Simulation summary

vdW-DF2 gives trigonal WSnSrO₆ [P312] an atomic volume of 15.5 Å3/atom.
PET-OMAD-S (machine-learned potential) gives rhombohedral InCdPSe [R3m] (-4.5% uniaxial strain along [0001]) an atomic volume of 26.1 Å3/atom.
HSE06+D3(BJ) predicts that rhombohedral GeSn₂S₃Se₃ [R3] has an atomic volume of 22.1 Å3/atom.
PBEsol gives hexagonal AgBaP [P6̄m2] an atomic volume of 25.1 Å3/atom. Experimentally, AgBaP (P63/mmc) has a volume of 25.76 Å³/atom (diffraction).
r2SCAN gives tetragonal Al₂Ag₄YGd₅ [I4/mmm] an atomic volume of 24.2 Å3/atom.
PBEsol gives tetragonal PtMn₂W [P4/mmm] an atomic volume of 12.9 Å3/atom.
r2SCAN+SOC gives orthorhombic Sr₄SiGeO₈ [F222] an atomic volume of 15.6 Å3/atom.
BEEF-vdW predicts that tetragonal Al₄GaP₅ [I4̄] (-0.8% biaxial strain in the (001) plane) has an atomic volume of 20.7 Å3/atom.
r2SCAN+SOC gives orthorhombic HfTiCN [Pmm2] an atomic volume of 11.4 Å3/atom.
r2SCAN+D3(BJ)-ATM gives BaSrBiTaO6 [R3] an atomic volume of 15.3 Å3/atom.
r2SCAN predicts that VMoC [P31m] has an atomic volume of 11.6 Å3/atom.
r2SCAN+rVV10 predicts that monoclinic Zr₂N₂O [C2/m] has an atomic volume of 14.6 Å3/atom.
EAM (force field) gives L12 Co₃Ta [Pm3̄m] (+1.6% biaxial strain in the (111) plane) an atomic volume of 12.6 Å3/atom. As measured, unstrained Co3Ta (Pm-3m) has a volume of 12.36 Å³/atom (diffraction).
HSE06 predicts that In2GaAlAs4 [I-4] has an atomic volume of 25.5 Å3/atom.
r2SCAN gives trigonal SnCdSe [P3m1] an atomic volume of 25.8 Å3/atom.
TM predicts that trigonal In₂YS₃ [P3̄m1] has an atomic volume of 24.0 Å3/atom.
r2SCAN+rVV10 gives monoclinic Cu₄W [C2/m] an atomic volume of 12.6 Å3/atom.
r2SCAN gives trigonal Al₃In₃As₂Sb₄ [P3m1] an atomic volume of 30.0 Å3/atom.
PBEsol gives tetragonal MoTa₂Si [P4₂/mmc] an atomic volume of 15.6 Å3/atom.
PBEsol gives Zn2Pb2SeS3 [Pm] an atomic volume of 24.1 Å3/atom.
SOGGA gives orthorhombic AlIrS [Pmn2₁] an atomic volume of 15.8 Å3/atom.
HSE06 gives orthorhombic InCu₃Mg₂ [Cmmm] an atomic volume of 16.0 Å3/atom.
SevenNet-0 (machine-learned potential) gives tetragonal W₃V [I4/mmm] an atomic volume of 15.5 Å3/atom.
MS-B86bl gives CaZr2Pt2 [I4/mmm] an atomic volume of 23.1 Å3/atom.
PBEsol0 gives triclinic SnHgCuNaSSe₃ [P1] an atomic volume of 25.6 Å3/atom.
r2SCAN predicts that triclinic LaSeO₃F [P1̄] has an atomic volume of 19.5 Å3/atom.
SevenNet-l3i5 (machine-learned potential) gives CsCl-type InY an atomic volume of 26.8 Å3/atom. When it is measured, the volume is 27.65 Å³/atom (diffraction).
r2SCAN+SOC predicts that trigonal Mo₂VSiC₄ [P3m1] has an atomic volume of 11.8 Å3/atom.
PBEsol gives trigonal Zn₄Hg₂S₃Se₃ [P3m1] (-2% uniaxial strain along [0001]) an atomic volume of 22.6 Å3/atom.
r2SCAN+D4 gives monoclinic Al₃InAsSb₃ [Cm] (+1% biaxial strain in the (001) plane) an atomic volume of 29.0 Å3/atom.
rVV10 predicts that α-CO [P213] (at 1.5 GPa) has an atomic volume of 16.6 Å3/atom.
rVV10 predicts that NaCl-type cadmium monosulfide (-1% biaxial strain in the (110) plane) has an atomic volume of 20.8 Å3/atom. As measured, unstrained CdS (F-43m) has a volume of 24.81 Å³/atom (diffraction).